Computed values

AgCu2 in Cmcm, +4.5% shear strain between [100] and [010] by HSE => density of states within about 0.2 eV of the Fermi level 0.242 states/eV per atom, energy relative to the unstrained cell 3.633 meV/atom, shear stress 2.069 GPa
Ta2Se3 in P21/m, +1.5% biaxial strain in the (100) plane, other dimensions held by AM05 => density of states within about 0.2 eV of the Fermi level 0.470 states/eV per atom
Y₂Ni₄AlGe₃ in P-4m2, #115, ε = +3% along [100], all other strain components zero by HSE => density of states within about 0.2 eV of the Fermi level 0.434 states/eV per atom, energy relative to the unstrained cell 8.811 meV/atom, uniaxial stress, positive in tension 5.936 GPa
RuNi2Cu5 in C2/m by SCAN (remark: doubtful: the cells may be in different spin or electronic states, so their differences needn't come from the stated change) => density of states within about 0.2 eV of the Fermi level 0.618 states/eV per atom
CuGaTe₂ in Pm, #6, biaxially strained by -0.8% in the (001) plane by rev-vdW-DF2 => density of states within about 0.2 eV of the Fermi level 0.078 states/eV per atom, energy relative to the unstrained cell 0.774 meV/atom, mean in-plane stress, positive in tension -0.565 GPa
MgLu₃Rh₃Cu₂ in Amm2, #38 by WC => density of states within about 0.2 eV of the Fermi level 0.418 states/eV per atom
Pb₂Cd₃SeTe₄ in I4mm, #107 by DFT-LDA => density of states within about 0.2 eV of the Fermi level 0.270 states/eV per atom
Nb2CSe2 in R-3m, -2% biaxial strain in the (0001) plane by rev-vdW-DF2 (remark: doubtful: the average over energy may be far from the value at the Fermi level itself, and can even change the other way) => density of states within about 0.2 eV of the Fermi level 0.210 states/eV per atom
B2 FeAl, +3% [001]/[110] shear strain by MN15-L => density of states within about 0.2 eV of the Fermi level 1.164 states/eV per atom, mean Fermi velocity 3.202 10⁵ m/s, spin polarisation near the Fermi level -78.53 %, largest spin moment on one atom 2.417 μB [experiment: unstrained FeAl (Pm-3m): ordered moment 0 μB (for Fe)]
BaMg₂AgSi in I4mm, #107 by PBEsol+D3(BJ) => density of states within about 0.2 eV of the Fermi level 0.435 states/eV per atom
Ti2PdCuGa4 in Amm2 by GGA-PBEsol => density of states within about 0.2 eV of the Fermi level 0.592 states/eV per atom
CaPd₂SiP in I4mm, #107, ε = +1% along [100], all other strain components zero by MS0 => density of states within about 0.2 eV of the Fermi level 0.418 states/eV per atom
MgAuZn₂Ge in I4mm, #107 by GGA-PBEsol => density of states within about 0.2 eV of the Fermi level 0.306 states/eV per atom
Ir4Al5 in P-1, on the lattice of Ag4Al5 by HSE12s+SOC => density of states within about 0.2 eV of the Fermi level 0.516 states/eV per atom
LaCr₂Si₂ in I4/mmm, #139, uniaxially strained by -1.6% along [110] by GGA-PBEsol => density of states within about 0.2 eV of the Fermi level 0.479 states/eV per atom, largest spin moment on one atom 2.150 μB, energy relative to the unstrained cell 2.340 meV/atom, uniaxial stress, positive in tension -2.712 GPa
ordered Ta₀.₅Nb₀.₅Sn₂ in I422, #97, (110) plane strained biaxially by +4.5%, remaining dimensions unchanged by r²SCAN => density of states within about 0.2 eV of the Fermi level 0.600 states/eV per atom, energy relative to the unstrained cell 64.31 meV/atom, mean in-plane stress, positive in tension 8.641 GPa